Task: estimate the SevenNet-0 (machine-learned potential) result for BaPbH6 in R-3m.
Answer: lowest zone-center optical phonon frequency (negative if imaginary) -56.95 cm-1

Q: What does WC give for a sheet of GeS (remark: doubtful)?
A: The conduction-band effective mass is 0.29 m_e.

Q: What does PBE+U give for K2CrI6O18 in P-1?
A: The cell parameter a is 7.608 Å, the b-axis length is 7.663 Å and the length of lattice vector c is 7.721 Å.

Q: What does DFT-PBEsol give for Li2FeNi3O8 (lithium iron nickel oxide) in R-3m, no. 166 (+1.5% uniaxial strain along [0001]) (remark: doubtful)?
A: The computed band gap is 0.0 eV.

Task: estimate the DFT (LDA) result for Al3SbAs2 in P3m1, no. 156 (-1.5% biaxial strain in the (0001) plane).
Answer: reciprocal of the direction-averaged inverse hole effective mass 0.242 m_e, strain energy 5.132 meV/atom and avg. in-plane stress (+ = tension) -2.319 GPa

Q: What does DFT-PBE give for Be3ZnO4 (beryllium zinc oxide) in I-42m, no. 121 (+1.5% biaxial strain in the (001) plane)?
A: The volume is 8 Å³/atom.

Q: What does MS2 give for CaAl2HfO6 in P4/mmm?
A: The conduction-band effective mass is 0.58 m_e.

Task: estimate the PET-OMAD-S+D3(BJ) (machine-learned potential) result for ScInO3 in R3c (-0.75% biaxial strain in the (10-10) plane).
Answer: strain energy 1.012 meV/atom and avg. in-plane stress (+ = tension) -1.824 GPa

Task: estimate the SevenNet-l3i5 (machine-learned potential) result for InGaAsN in I212121 (remark: without LO-TO splitting).
Answer: highest Γ-point phonon frequency 400 cm-1

Task: estimate the DFT-PBEsol result for Pd3Ni3GeSi2 in P-6 (+1.6% biaxial strain in the (0001) plane).
Answer: lattice strain Δd/d0 of the (0001) planes -2.336 %

Task: estimate the LAK result for CaPbF4 in P4/nmm (remark: doubtful: it includes the strain energy of another functional's geometry).
Answer: formation energy per atom -3.4 eV per atom

Task: estimate the DFT (LDA) result for Au2In2SSe3 in C2.
Answer: volume 24 Å³/atom

Task: estimate the DFT-PBEsol result for CuCdGaO3 (copper cadmium gallium oxide) in P3m1, no. 156.
Answer: volume 11 Å³/atom

Task: estimate the DFT-PBEsol result for YSc4N5 (yttrium scandium nitride) in R-3m, no. 166 (-4.5% biaxial strain in the (0001) plane, other dimensions held).
Answer: average nearest-neighbour interatomic distance 2.198 Å, shortest N–neighbor distance in the first coordination shell 2.186 Å and first-shell N bond distance (max.) 2.297 Å

Experiment gives SnSe (Fm-3m) a volume of 27.27 Å³/atom (diffraction).
Q: What does RPBE give for rock-salt SnSe in Fm-3m?
A: The volume is 29 Å³/atom.

Task: estimate the DFT-PBEsol result for SnCO4 in P321 (remark: doubtful).
Answer: average electronic part of the relative permittivity 4.395 and mean long-wavelength refractive index 2.096

Q: What does rev-vdW-DF2 give for Ge2BiSb3Te8 in Cm?
A: The formation energy per atom is -0.1 eV per atom.

Q: What does DFT-PBEsol give for PbLaAl2O6 (lead lanthanum aluminum oxide) in R32, no. 155?
A: The density of states within about 0.2 eV of the Fermi energy is 0.240 states/eV per atom.

Task: estimate the DFT-PBE result for HfSiC2 in P3m1, no. 156.
Answer: formation energy per atom -0.1 eV per atom

Task: estimate the EAM (force field) result for CoPt2Al2 intermetallic in Imm2, no. 44.
Answer: Hill-averaged shear modulus GH 54.86 GPa and Young's modulus (Voigt–Reuss–Hill average) 148.9 GPa

Q: What does DFT (LDA) give for an atomically thin sheet of TeMoO6 (remark: doubtful)?
A: The density of states within about 0.2 eV of the Fermi energy is 0.229 states/eV per atom.

Q: What does DFT (LDA) give for ZrNi4Zn intermetallic in F-43m, no. 216 (-0.8% uniaxial strain along [001])?
A: The density of states within about 0.2 eV of the Fermi energy is 0.578 states/eV per atom, the strain energy is 0.457 meV/atom and the applied uniaxial stress (σ > 0 for tension) is -1.638 GPa.

Q: What does DFT-PBEsol give for Zn2PI in P-6m2?
A: The crystal density is 5.869 g cm⁻³, the average nearest-neighbour interatomic distance is 2.616 Å, the cell parameter a is 3.777 Å, the length of lattice vector c is 6.611 Å and the mean P-site bond distance (CN = 6) is 2.508 Å.

Task: estimate the PBE+SOC result for an atomically thin sheet of ordered W0.5Mo0.5S2 (remark: doubtful: it includes the strain energy of another functional's geometry).
Answer: formation energy per atom -0.7 eV per atom